{"compound": "moissanite-6H (carborundum)", "system": "under uniaxial strain of +1% in the [112̄0] direction", "method": "MEAM (force field)", "V/N [Å³ per atom]": 10.4, "measured": "unstrained SiC (6-layer polytype, P63mc): volume 10.36 Å³/atom (diffraction)"}
{"compound": "orthorhombic ordered In₀.₅Ga₀.₅Se₀.₅Te₀.₅", "space_group": "Ima2", "system": "(001)-plane biaxial strain: -0.75%", "method": "MACE-MPA-0 (machine-learned potential)", "V/N [Å³ per atom]": 29.3}
{"compound": "ZnSiO3", "space_group": "C2/m", "system": "+1% uniaxial strain along [010]", "method": "GGA-PBE", "V/N [Å³ per atom]": 9.9, "measured": "unstrained ZnSiO3 (C2/c): volume 11.05 Å³/atom (diffraction)"}
{"compound": "tetragonal Pb₂HfNbO₆", "space_group": "P4/mmm", "method": "PET-OMat-S (machine-learned potential)", "V/N [Å³ per atom]": 14.1}
{"compound": "rhombohedral Sc₂ZnO₄", "space_group": "R3m", "method": "MACE-MPA-0 (machine-learned potential)", "V/N [Å³ per atom]": 12.6}
{"compound": "hexagonal Pd₆Si₂Ge", "space_group": "P6̄", "method": "SevenNet-0 (machine-learned potential)", "V/N [Å³ per atom]": 14.9}
{"compound": "orthorhombic Ba₂PbBi₂", "space_group": "Cmc2₁", "method": "DFT-LDA", "V/N [Å³ per atom]": 38.3}
{"compound": "K2NiF4-type calcium orthosilicate", "system": "(110)-plane biaxial strain: +1%", "method": "vdW-DF-cx", "V/N [Å³ per atom]": 10.9, "measured": "unstrained Ca2SiO4 (P21/c): volume 12.33 Å³/atom (diffraction)"}
{"compound": "orthorhombic ordered SnS₁.₅Se₀.₅", "space_group": "Imm2", "system": "(001)-plane biaxial strain: -0.75%", "method": "GGA-PBEsol", "V/N [Å³ per atom]": 23.7}
{"compound": "orthorhombic HfSi₅C₄Ge₂", "space_group": "Pmm2", "system": "(100)-plane biaxial strain: -0.8%", "method": "PET-MAD-S 1.6 (machine-learned potential)", "V/N [Å³ per atom]": 14.0}
{"compound": "Al3GaP4", "space_group": "P-43m", "system": "-1.6% biaxial strain in the (111) plane", "method": "GFN1-xTB (tight binding)", "V/N [Å³ per atom]": 21.2}
{"compound": "NbTiCN", "space_group": "R3m", "method": "PET-OMat-S (machine-learned potential)", "V/N [Å³ per atom]": 10.6}